Q: What does DFT (r2SCAN) give for tetragonal Hf$_{2}$Cu (P4/mmm)?
A: The c-axis resistivity scaling figure of merit (ρ$_{0λ}$) is 13.45 10⁻¹⁶ Ω m².

Q: What does DFT (r2SCAN) give for Sr3Al2MoO9 (P-3m1)?
A: The volume per atom is 11.3 Å³/atom.

Q: What does DFT (r2SCAN) give for monoclinic Pd$_{4}$Au (C2/m)?
A: The volume per atom is 15.4 Å³/atom.

Q: What does HSE06+BSE give for monoclinic Ba$_{2}$LaTaO$_{6}$ (C2/m) (under an applied pressure of 10 GPa)?
A: The index of refraction at 589 nm (excitons included) is 2.191.

Q: What does DFT (LDA) give for GeBi4Te7 (P-3m1) (-2.4% uniaxial strain along [11-20]) (remark: without LO-TO splitting)?
A: The highest phonon wavenumber at q = 0 (without LO–TO splitting) is 154 cm^-1.

Task: estimate the r2SCAN+rVV10 result for tetragonal K$_{2}$CaCdBi$_{2}$ (P-4m2).
Answer: computed E$_{gap}$ 0.48 eV

Q: What does hybrid DFT (HSE06) give for tetragonal FeMo$_{5}$Ge$_{2}$ (P-4m2)?
A: The density of electronic states g(E) within roughly 0.4 eV on either side of the Fermi level is 0.432 states/eV per atom, the spin polarization near the Fermi level is 4.18 %, the largest local magnetic moment (spin contribution) is 3.158 μB and the energy relative to the composition-weighted average of Fe$_{3}$Ge and Mo$_{3}$Ge in their Pm-3n forms is 119.5 meV atom⁻¹.

Task: estimate the DFT (r2SCAN) result for Pd2Ga3 (P-3m1).
Answer: lowest optical-branch frequency at the BZ center (negative for an imaginary mode) 97.29 cm^-1

Task: estimate the HISS+SOC result for rhombohedral Y$_{6}$WO$_{12}$ (R-3) (+1.5% isotropic strain within the (11-20) plane).
Answer: computed E$_{gap}$ 5.18 eV

Task: estimate the MACE-MPA-0 (machine-learned potential) result for tetragonal HfRuRh$_{2}$B (P4/mmm).
Answer: volume per atom 13.9 Å³/atom

Q: What does DFT (r2SCAN) give for K2NaH2F (Cmcm)?
A: The volume per atom is 18.4 Å³/atom.

Q: What does DFT-PBEsol give for tetragonal CaCuNiGa$_{2}$ (I-4m2)?
A: The bulk elastic modulus is 80 GPa.

Q: What does WC give for D022 VPt$_{3}$?
A: The magnetic moment is 0.13 μ_B/atom.
Experimentally, it has a saturation moment per atom of 0.025 μB (4.2 K, high-field magnetization to 150 kOe).

Q: What does hybrid DFT (HSE06) give for VNi5 (P4/mmm) (remark: doubtful)?
A: The volume per atom is 11.2 Å³/atom.

Q: What does DFT (LDA) give for orthorhombic TiNb$_{4}$ (Fmmm)?
A: The volume per atom is 16.8 Å³/atom.

Q: What does DFT (r2SCAN) give for rhombohedral LaPtNiZn (R3m)?
A: The volume per atom is 19.6 Å³/atom.

Task: estimate the DFT-PBEsol result for monoclinic AuInTe$_{4}$ (C2/m).
Answer: density of electronic states g(E) within roughly 0.2 eV on either side of the Fermi level 0.526 states/eV per atom

Task: estimate the PET-OMat-S (machine-learned potential) result for rhombohedral CaNi$_{2}$Ga (R-3m).
Answer: bulk elastic modulus 65 GPa

Q: What does DFT (r2SCAN) give for monoclinic Ca$_{2}$WS$_{5}$ (C2)?
A: The ΔH$_{f}$ is -1.36 eV/atom.

Task: estimate the evGW@r2SCAN result for tetragonal GaAl$_{2}$Sb$_{3}$ (I-4m2) (under an applied pressure of 0.5 GPa) (remark: doubtful: the pseudopotential, basis or grid may have caused an error).
Answer: computed direct band gap 1.557 eV

Q: What does DFT-PBEsol give for cubic LaH$_{2}$ (+3% isotropic strain within the (110) plane)?
A: The electron-phonon interaction constant lambda is 0.204 and the electron MFP at 300 K is 9.873 nm.

Q: What does DFT-PBEsol give for rhombohedral YAlO$_{3}$ (R-3)?
A: The ΔH$_{f}$ is -3.25 eV/atom.
Experimentally, YAlO3 (perovskite, Pnma) has a formation enthalpy of -1813.4 kJ/mol (298 K).

Task: estimate the HISS result for cubic Nb$_{3}$Ru (Pm-3n).
Answer: computed E$_{gap}$ 0.00 eV

Q: What does DFT (r2SCAN) give for cubic FeGa (Pm-3m) (remark: without LO-TO splitting)?
A: The highest phonon wavenumber at q = 0 (without LO–TO splitting) is 241 cm^-1.

Q: What does rev-vdW-DF2 give for rhombohedral SnZnS$_{2}$ (R3m) ((0001) plane strained biaxially by +1.5%, remaining dimensions unchanged)?
A: The computed direct band gap is 0.974 eV.

Q: What does MS-PBEl give for tetragonal NbTi$_{2}$Mo$_{5}$ (I4/mmm) (constrained to the NbW$_{2}$Mo$_{5}$ lattice)?
A: The density of electronic states g(E) within roughly 0.2 eV on either side of the Fermi level is 1.063 states/eV per atom.

Q: What does DFT-PBEsol give for beta-Ga$_{2}$O$_{3}$ (C2/m) ((010) plane strained biaxially by +3%, remaining dimensions unchanged)?
A: The energy relative to the unstrained structure is 22.54 meV atom⁻¹ and the avg. in-plane stress (+ = tension) is 10.69 GPa.

Task: estimate the DFT (r2SCAN) result for orthorhombic B$_{2}$NP (Pmn2$_{1}$) (under an applied pressure of 3 GPa).
Answer: unit-cell parameter a 2.867 Å, lattice parameter b 5.046 Å, cell parameter along the c axis 4.723 Å, calculated density 3.237 g/cm^3, average distance from each atom to its closest neighbor 1.675 Å and shortest N nearest-neighbour distance 1.577 Å

Q: What does r2SCAN0 give for tetragonal ordered ZnS$_{0.5}$Se$_{0.5}$ (P-4m2) (under an applied pressure of 4.5 GPa)?
A: The computed E$_{gap}$ is 3.94 eV.

Q: What does AM05 give for hexagonal Ti$_{4}$AuZnC$_{2}$ (P-6m2)?
A: The volume per atom is 13.4 Å³/atom.

Task: estimate the r2SCAN+D3(BJ) result for L12 Au$_{3}$Cu (ε_[111] = -4.5%, uniaxial).
Answer: volume per atom 16.0 Å³/atom
When unstrained Au3Cu (Pm-3m) is measured, the volume is 15.58 Å³/atom (diffraction).

Q: What does DFT-PBEsol give for tetragonal Zr$_{2}$VC$_{3}$ (I4/mmm)?
A: The density of electronic states g(E) within roughly 0.2 eV on either side of the Fermi level is 0.396 states/eV per atom, the G$_{VRH}$ is 176.7 GPa, the Hill Young's modulus E$_{H}$ is 428.3 GPa, the elastic modulus C$_{11}$ is 471.2 GPa, the elastic modulus C$_{12}$ is 156.0 GPa and the elastic modulus C$_{13}$ is 106.7 GPa.